DFT results

Task: estimate the r2SCAN result for B2Co7Y3 (No. 194).
Answer: volume 13.2 Å3/atom

Q: What does r²SCAN+rVV10 give for Ba6Br3IRh2 (No. 12)?
A: The volume is 36.8 Å3/atom.

Task: estimate the r2SCAN result for PrRe2 (P63/mmc).
Answer: volume 19.7 Å3/atom

Task: estimate the r2SCAN result for Mn2Ni3Si (No. 194).
Answer: volume 11.9 Å3/atom

Q: What does r2SCAN give for CaPdAuSn (F-43m)?
A: The volume is 20.2 Å3/atom.

Q: What does r²SCAN+rVV10 give for C8H5F (P21/c)?
A: The volume is 10.4 Å3/atom.

Task: estimate the r²SCAN+U result for NbO24P6V5 (No. 1).
Answer: volume 12.4 Å3/atom

Task: estimate the r2SCAN result for RhZn2 (No. 62).
Answer: volume 13.5 Å3/atom

Q: What does r2SCAN give for O8RhRuSr2 (No. 1)?
A: The volume is 14.5 Å3/atom.

Task: estimate the r²SCAN+U+rVV10 result for CsSrVBr6 (P312).
Answer: volume 39.8 Å3/atom

Task: estimate the r²SCAN+rVV10 result for ClO3PbV (No. 62).
Answer: volume 15.6 Å3/atom

Task: estimate the r2SCAN result for Ca2GaMnSe5 (No. 36).
Answer: volume 24.0 Å3/atom

Task: estimate the r2SCAN result for LiZrNiGa (F-43m).
Answer: volume 14.0 Å3/atom

Task: estimate the r2SCAN result for CoNbSi (No. 129).
Answer: volume 13.4 Å3/atom

Q: What does r²SCAN+U give for O20PuTh9 (No. 2)?
A: The volume is 14.5 Å3/atom.

Task: estimate the r2SCAN result for NbSn4V (No. 140).
Answer: volume 21.9 Å3/atom

Q: What does r2SCAN give for BaGeNi (No. 62)?
A: The volume is 25.2 Å3/atom.
As measured, BaGeNi (Pnma) has a volume of 25.03 Å³/atom (293 K, diffraction).

Task: estimate the r2SCAN result for Mg4Zn2Ga5 (P2/m).
Answer: volume 17.8 Å3/atom

Task: estimate the r2SCAN result for P3PrSi (No. 33).
Answer: volume 21.6 Å3/atom

Task: estimate the r2SCAN result for Mg3N8Ta3Ti (No. 166).
Answer: volume 10.9 Å3/atom

Task: estimate the r2SCAN result for Hf2V3Mo (R-3m).
Answer: volume 16.6 Å3/atom

Q: What does r²SCAN+rVV10 give for Br6Fr2KPu (No. 225)?
A: The volume is 41.1 Å3/atom.

Q: What does r2SCAN give for Ga3Mg3Sn (No. 65)?
A: The volume is 20.5 Å3/atom.

Q: What does r2SCAN give for La5Ag4Au (P4/mmm)?
A: The volume is 27.6 Å3/atom.

Task: estimate the r2SCAN result for Ba3Ca13 (Amm2).
Answer: volume 47.0 Å3/atom

Task: estimate the r2SCAN result for CuFrH4 (No. 12).
Answer: volume 19.3 Å3/atom

Q: What does r²SCAN+rVV10 give for Br4CuLiRb (No. 2)?
A: The volume is 28.9 Å3/atom.

Task: estimate the r2SCAN result for BaMg3Rh2 (No. 191).
Answer: volume 22.1 Å3/atom

Q: What does r2SCAN give for Y(CO3)2 (I-42d)?
A: The volume is 11.5 Å3/atom.

Task: estimate the r2SCAN result for Al4Cu2Sc3 (No. 12).
Answer: volume 17.4 Å3/atom

Q: What does r²SCAN+rVV10 give for Br7Pb3Rb (No. 12)?
A: The volume is 33.7 Å3/atom.

Q: What does r2SCAN give for Ir4Sn6Sr (No. 121)?
A: The volume is 21.8 Å3/atom.